DFT results

monoclinic TiZr2HfN4 [P2/m] ((001) plane strained biaxially by +2.4%) was studied in PET-OMAD-S (machine-learned potential), where its volume equals 11.4 Å^3/atom.
Within PBEsol, Au3In5Sn3Sb [Amm2] (-0.75% biaxial strain in the (001) plane) is found to have a volume of 25.4 Å^3/atom.
ThHg2 [P63/mmc] (-2.4% biaxial strain in the (10-10) plane) was studied in r²SCAN, where its volume equals 25.3 Å^3/atom. Measurements on unstrained ThHg2 (P63/mmc) find a volume of 24.96 Å³/atom (diffraction).
Within LDA, cubic In5CuSe8 [F-43m] is found to have a volume of 24.2 Å^3/atom.
hexagonal Fe3Ru9Dy2P7 [P-6] was studied in PBE, where its volume equals 14.2 Å^3/atom.
Within PET-OMat-S (machine-learned potential), rhombohedral CdZnC2O6 [R-3] is found to have a volume of 10.9 Å^3/atom.
Within PET-OMAD-S (machine-learned potential), double perovskite cesium sodium scandium chloride is found to have a volume of 28.3 Å^3/atom.
hexagonal Ti2SiC [P-6m2] was studied in LDA, where its volume equals 12.6 Å^3/atom.
Within PET-MAD-S 1.6+D3(BJ) (machine-learned potential), hexagonal zinc telluride [P63mc] ((0001) plane strained biaxially by +1%) is found to have a volume of 28.4 Å^3/atom. Experimentally, unstrained ZnTe (F-43m) has a volume of 28.22 Å³/atom (diffraction).
Within MS2, ZrAl3-type Pd3Tl [I4/mmm] is found to have a volume of 16.2 Å^3/atom.
Within PET-OMat-S (machine-learned potential), trigonal Pb3S2Se [P-3m1] ((0001) plane strained biaxially by -1%) is found to have a volume of 27.8 Å^3/atom.
β-Zn2V2O7 [C2/m] (+1% biaxial strain in the (010) plane) was studied in PBEsol, where its volume equals 12.1 Å^3/atom. In the lab, unstrained Zn2V2O7 (C2/m) shows a volume of 12.71 Å³/atom (diffraction).
trigonal GaAl5N6 [P3m1] was studied in PBEsol, where its volume equals 10.6 Å^3/atom.
Au2TiMoO6 [P4/mmm] was studied in PBEsol+U, where its volume equals 11.9 Å^3/atom.
Within GFN1-xTB (tight binding), trigonal AlGaP2 [P3m1] (under uniaxial strain of +3% in the [0001] direction) is found to have a volume of 22.3 Å^3/atom.
SrTiI2 [P-3m1] was studied in PBEsol, where its volume equals 27.5 Å^3/atom.
VNbO4 [Cmmm] (+2% biaxial strain in the (010) plane) was studied in PBEsol, where its volume equals 11.1 Å^3/atom.
trigonal Al2GaScN4 [P3m1] ((0001) plane strained biaxially by +0.75%) was studied in PBEsol, where its volume equals 11.7 Å^3/atom.
Within PET-OMat-S (machine-learned potential), orthorhombic NiPtCoFe [Pmmm] ((010) plane strained biaxially by +1.2%) is found to have a volume of 12.5 Å^3/atom.
orthorhombic NiPdGe2 [Pmn21] (under uniaxial strain of +4.5% in the [001] direction) was studied in MACE-MPA-0 (machine-learned potential), where its volume equals 15.3 Å^3/atom.
Within MACE-MPA-0 (machine-learned potential), monoclinic Bi4SbO4I [C2/m] is found to have a volume of 21.2 Å^3/atom.
trigonal HgCdSSe [P3m1] ((0001) plane strained biaxially by -1%) was studied in MACE-MPA-0 (machine-learned potential), where its volume equals 28.3 Å^3/atom.
Within PW91, cubic aluminium antimonide is found to have a volume of 30.0 Å^3/atom. Experiment gives it a volume of 28.86 Å³/atom (diffraction).
Within r²SCAN, hexagonal thorium monosilicide [P63/mmc] (under uniaxial strain of +3% in the [0001] direction) is found to have a volume of 34.6 Å^3/atom. Experiment gives unstrained ThSi (Pnma) a volume of 24.08 Å³/atom (diffraction).
rhombohedral trinickel disulphide [R32] was studied in PBE, where its volume equals 13.5 Å^3/atom. In the lab, Ni3S2 (R32) shows a volume of 13.60 Å³/atom (diffraction).
trigonal AlGa5As6 [P3m1] was studied in PBEsol, where its volume equals 22.7 Å^3/atom.
Within PBEsol, cubic ZrSnCa2O6 [Fm-3m] (under 10 GPa pressure) is found to have a volume of 12.7 Å^3/atom.
Within r²SCAN, CuAlSiO4 [I212121] (at 3 GPa) is found to have a volume of 10.6 Å^3/atom.
orthorhombic NbHf2FeO8 [Cmm2] was studied in r²SCAN, where its volume equals 11.8 Å^3/atom.
trigonal AlGa2As3 [P3m1] ((0001) plane strained biaxially by +1.6%) was studied in PET-OMAD-S+D3(BJ) (machine-learned potential), where its volume equals 22.6 Å^3/atom.
orthorhombic CuY2KS4 [Cmcm] ((001) plane strained biaxially by +0.5%) was studied in PET-OMAD-S+D3(BJ) (machine-learned potential), where its volume equals 21.1 Å^3/atom. In experiments on unstrained CuY2KS4 (Cmcm), the volume is 22.50 Å³/atom (diffraction).
Within PET-OMat-S (machine-learned potential), trigonal AlGaNAs [P3m1] is found to have a volume of 16.5 Å^3/atom.